First-principles data

compound  space group  case  functional  volume per atom [Å³ per atom]  lab value
RbCaInP₂  P-4m2, No. 115  +2.4% biaxial strain in the (001) plane  PBE  37  -
TiTaC₂  Pmm2, No. 25  -  PET-OMAD-S (machine-learned potential)  11  -
LaBeSbO  P4/nmm, No. 129  -  PBE  20  -
FePtNi₂  P-6m2, No. 187  +1.2% uniaxial strain along [1-100]  EAM (force field)  12  -
Pb2HfSnO6  Pmm2  -  MACE-MPA-0 (machine-learned potential)  14  -
Sn₂Mo₂S₃Te₅  Pm, No. 6  -  r2SCAN+D3(BJ)  26  -
alpha-SnO  P4/nmm  +1% biaxial strain in the (001) plane  PBE+D3(BJ)  18  unstrained SnO (P4/nmm): volume 17.48 Å³/atom (diffraction)
HfTaNb₂N₄  Pmm2, No. 25  -  LDA  10  -
Mg3SSe2  P-3m1  -  r2SCAN  19  -
VF₂ (vanadium difluoride)  P4₂/mnm, No. 136  -  PBE  13  volume 12.44 Å³/atom (diffraction)
GeSi6C7  R3m  -  PET-OMAD-S (machine-learned potential)  11  -
IrCu2  I4/mmm  -  PET-OMat-S (machine-learned potential)  13  -
YGaN₂  P3m1, No. 156  -  PBE  15  -
α-quartz silicon(IV) oxide  -  -2% uniaxial strain along [0001]  AM05  12  unstrained SiO2 (P3221): volume 12.56 Å³/atom (diffraction)
In3PAs2  Pmm2  -1% biaxial strain in the (001) plane  MACE-MPA-0 (machine-learned potential)  28  -
cubic Laves phase CaPd₂  -  at 1.5 GPa  PBE  19  -
Na₃AlCSe  Ima2, No. 46  +2% biaxial strain in the (001) plane  MACE-MPA-0 (machine-learned potential)  21  -
InGaPAs  P3m1  +2.25% uniaxial strain along [0001]  PBE  26  -
ScInBN₃  P3m1, No. 156  -  PBEsol  10  -
hexagonal diamond elemental silicon  P6₃/mmc, No. 194  -  LDA  20  Si (Fd-3m): volume 20.02 Å³/atom (300 K, diffraction)
NbZrP  Pnma, No. 62  -  SevenNet-l3i5 (machine-learned potential)  18  volume 17.08 Å³/atom (diffraction)
SrCo₂Sn₂O₈  P1, No. 1  -  PBE+U  17  -
xenotime YPO4  I41/amd  -  optB88-vdW  12  volume 11.94 Å³/atom (diffraction)
K2TaNbO6  Pm  -0.75% biaxial strain in the (001) plane  PET-MAD-S 1.6 (machine-learned potential)  13  -